Crystal  Symmetry  Case  measured  Theory  Remark  Result
TiWC  Cm  -  -  PET-OMAD-S (machine-learned potential)  without LO-TO splitting  ω$_{max}$(Γ) 735 cm^-1
TaNi$_6$Si$_4$  P$\bar{6}$m2, hexagonal  -  -  PET-OMat-S (machine-learned potential)  -  average volume per atom 12 Å³/atom
Rb$_2$LaScS$_4$  P$\bar{3}$m1, trigonal  in the unit cell of Rb$_2$YScS$_4$  -  GGA-PBEsol  without LO-TO splitting  ω$_{max}$(Γ) 334 cm^-1
AlSb2O4Br  P4/mmm  -  -  DFT-LDA  -  effective mass of electrons 0.24 m_0
LiSiNO  Pmmn, orthorhombic  -  -  r²SCAN  doubtful  hole eff. mass (directional harmonic avg.) 0.699 m_0
thortveitite-type scandium pyrogermanate  -  (100) plane strained biaxially by +3%  -  r²SCAN  -  unit-cell edge length a 6.386 Å; lattice constant b 8.962 Å; c-axis lattice parameter 5.068 Å; ρ 4.087 g/cm^3; average nearest-neighbor distance ⟨d$_{NN}$⟩ 1.817 Å; shortest Sc–neighbor distance in the first coordination shell 2.073 Å
MgLaAuGe2  I-4m2  -  -  GGA-PBEsol  -  E$_{form}$ -0.7 eV/atom
TaAs  I41md  -  -  TM  -  E$_{form}$ -0.6 eV/atom
Cd$_2$GeSiAs$_4$  I$\bar{4}$, tetragonal  -  -  SG4  -  average volume per atom 24 Å³/atom
Mn2FeGa  P4/mmm  -  -  WC  -  density of states within about 0.2 eV of the Fermi energy 0.830 states/eV per atom; ⟨v$_F$⟩ 2.506 10⁵ m/s; degree of spin polarisation around E$_F$ -4.75 %; maximum atom-resolved spin moment 1.942 μB
hcp calcium  -  -  Ca (Fm-3m): volume = 43.93 Å³/atom (298 K, diffraction)  MEAM (force field)  -  average volume per atom 44 Å³/atom
Ni$_5$SiAs  P4/mmm, tetragonal  -  -  HSE  -  average volume per atom 11 Å³/atom